First-principles data

| formula | space group | system | functional | remark | result | experimental value |
|---|---|---|---|---|---|---|
| As1 Ni2 | P4/nmm | on the lattice of Cu2As | HSE06 | - | DOS near EF (about ±0.2 eV) 0.671 states/eV per atom | - |
| CsMg4PAs2 | P4/mmm | +2% biaxial strain in the (100) plane | PBEsol | without LO-TO splitting | ω_max(Γ) 312 1/cm | - |
| orthorhombic AgCNS | Pnnm | -2% biaxial strain in the (001) plane | PBEsol | - | V/N 19.4 A^3/atom | unstrained AgCNS (Pnnm): volume = 20.16 Å³/atom (diffraction) |
| Ge4 S1 Se1 Te2 | R-3m | - | v2-sregTM | doubtful | hole effective mass (harmonic mean over directions) 0.032 m_0 | - |
| Al1 Ca3 | Pm-3m | - | r2SCAN | - | mean Fermi speed 2.460 10⁵ m/s; G_Hill 12.73 GPa; E_Hill 32.80 GPa; polycrystalline Poisson's ratio ν (Hill average) 0.288 | - |
| Cs3 In2 Rb1 Te4 Tl2 | Pm | - | r2SCAN | - | V/N 44.8 A^3/atom | - |
| PbZn5S4Te2 | Cm | - | HSE06 | - | calculated Eg^dir 2.244 eV | - |
| In1 Sn1 | P63/mmc | - | HSE06 | doubtful | mean Fermi speed 12.46 10⁵ m/s | - |